Within PBEsol, ordered In₀.₂₅Ga₀.₇₅Sb [P3m1] (remark: without LO-TO splitting) is found to have a top optical phonon of 212 cm⁻¹.
Within PET-OMat-S (machine-learned potential), Fe3CoB4 [Pm] (-2.25% biaxial strain in the (001) plane) is found to have an energy relative to the unstrained cell of 11.27 meV/atom and a mean in-plane stress, positive in tension of -10.26 GPa.
Within GW (G0W0 from LDA), ordered Sc₀.₅Al₀.₅N [P4/mmm] (under biaxial strain of +1.2% in the (100) plane) is found to have a calculated smallest direct gap of 1.705 eV.
Hf₂ZrC₂N [P3m1] was studied in MACE-MPA-0 (machine-learned potential) (remark: without LO-TO splitting), where its top optical phonon equals 591 cm⁻¹.
carborundum [R-3m] (uniaxial strain ε = -0.8% along [11-20]) was studied in PBE, where its volume equals 11.0 Å³ per atom. Experimentally, unstrained SiC (24-layer polytype, R3m) has a volume of 10.37 Å³/atom (diffraction).
CrTaN2 [R-3m] (on the lattice of CrMoN2) was studied in PBEsol, where its mean distance to the nearest neighbour equals 2.068 Å and its mean distance from the Ta site to its 6 nearest neighbours equals 2.170 Å.
K2NiF4-type distrontium stannate [I4/mmm] (biaxially strained by +2% in the (100) plane, cell otherwise fixed) was studied in PBE+D3, where its hole mass (harmonic mean over directions) equals 1.394 m_e.
Nb4SbAsN2 [Pc] was studied in PET-OMat-S (machine-learned potential), where its energy of formation equals -0.52 eV per atom.
diamond-cubic Ge [Fd-3m] was studied in PBE, where its volume equals 23.9 Å³ per atom. When it is measured, the volume is 22.63 Å³/atom (diffraction).
BaCs₄Br₆ [R-3c] (uniaxial strain ε = +3.6% along [11-20]) was studied in PBEsol (remark: doubtful), where its hole mass (harmonic mean over directions) equals 1.545 m_e.
Within PET-OMat-S (machine-learned potential), ilmenite-type zinc tin trioxide (under biaxial strain of +1% in the (0001) plane) (remark: without LO-TO splitting) is found to have a top optical phonon of 573 cm⁻¹.
CuRu [P4/mmm] was studied in r²SCAN (remark: without LO-TO splitting), where its top optical phonon equals 254 cm⁻¹.